KLuTe₂ (P3̄m1, trigonal) by HSE06 hybrid DFT => cell volume per atom 35.1 Å^3/atom
1T-MnO2 (P-3m1) by r²SCAN+U => cell volume per atom 11.1 Å^3/atom [expt.: MnO2 (P42/mnm): volume 9.21 Å³/atom (diffraction)]
Mg₃W₂Cl₁₂ (P3̄1m, trigonal) by r²SCAN+rVV10 => cell volume per atom 23.2 Å^3/atom
RbK₄As₂ (R3̄m, rhombohedral) by r²SCAN+rVV10 => cell volume per atom 35.9 Å^3/atom
Na2Sn2Te3 (I213) by r²SCAN+rVV10 => cell volume per atom 30.1 Å^3/atom
Ti₂TcPt (Fm3̄m, cubic) by r2SCAN meta-GGA => cell volume per atom 15.0 Å^3/atom
CoAlVO₅ (C2/c, monoclinic) by r²SCAN+U => cell volume per atom 11.2 Å^3/atom
La₅Te₄I₂ (R3̄m, rhombohedral) by vdW-DF3-opt2 => cell volume per atom 35.4 Å^3/atom
Ta₃OsB₃ (Cmcm, orthorhombic), treated as non-magnetic by r2SCAN meta-GGA => cell volume per atom 11.8 Å^3/atom
CsLaMnSe3 (Cmcm) by r²SCAN+rVV10 => cell volume per atom 32.8 Å^3/atom
MnGaIr₂O₅F₃ (Pmn2₁, orthorhombic) by r2SCAN meta-GGA => cell volume per atom 11.1 Å^3/atom
FeGaO₂(OH)₂ (Fdd2, orthorhombic) by r²SCAN+U => cell volume per atom 8.0 Å^3/atom
Ba₃Re₂O₉ (R3̄m, rhombohedral) by DFT (PBE) => cell volume per atom 14.3 Å^3/atom
PbF4 (I-42m) by r2SCAN meta-GGA => cell volume per atom 12.0 Å^3/atom [expt.: PbF4 (I4/mmm): volume 14.48 Å³/atom (diffraction)]
CrUO₆ (P4₂/mmc, tetragonal), treated as non-magnetic by r²SCAN+U => cell volume per atom 23.8 Å^3/atom
ZnAl₂O₄ spinel (Fd3̄m, cubic) by DFT (PBE) => cell volume per atom 9.8 Å^3/atom [expt.: volume 9.44 Å³/atom (diffraction)]
NaTi2Se3 (P-3m1) by r2SCAN meta-GGA => cell volume per atom 20.6 Å^3/atom
Ca₇YIr₂ (Cm, monoclinic) by DFT (PBE) => cell volume per atom 33.4 Å^3/atom
LaTaSiO₆ (P1, triclinic), treated as non-magnetic by DFT (PBE) => cell volume per atom 13.5 Å^3/atom
Cr2ReO6 (P42/mnm) by DFT (PBE) => cell volume per atom 10.3 Å^3/atom [expt.: volume 10.22 Å³/atom (diffraction)]
ScPd₂Au (Pmmn, orthorhombic) by r2SCAN meta-GGA => cell volume per atom 16.5 Å^3/atom
NaCrH₄ (P2₁, monoclinic) by HSE06 hybrid DFT => cell volume per atom 10.0 Å^3/atom
MnAsO₄ (Cmcm, orthorhombic) by r2SCAN meta-GGA => cell volume per atom 11.6 Å^3/atom [expt.: MnAsO4 (P21/c): volume 11.89 Å³/atom (293 K, diffraction)]
FrAt (Pm3̄m, cubic) by r²SCAN+rVV10 => cell volume per atom 52.2 Å^3/atom